Calculated properties

According to PBEsol+DMFT, 3R-cuprous ferrite has a long-time d-shell moment in the paramagnet (maximum over sites) of 4.741 μ_B and a largest instantaneous d-shell moment m_inst of 4.765 μ_B.
At the DFT-r2SCAN level, a neutral C self-interstitial in Cr2W2CN3 (P-6m2) (32-atom cell) (remark: doubtful: the result may have an error that comes from the set-up or the analysis) shows a maximum host-atom displacement Δr_max of 1.562 Å.
According to DFT-r2SCAN, Ruddlesden-Popper ZrBa2O4 has a volume per atom of 16.9 Å3/atom. In experiments on it, the volume is 17.16 Å³/atom (diffraction).
According to DFT-PBEsol, a neutral O self-interstitial in AlInMgO4 (Cm) (28-atom cell, from the pure elements) has a ΔE_f of 1.37 eV.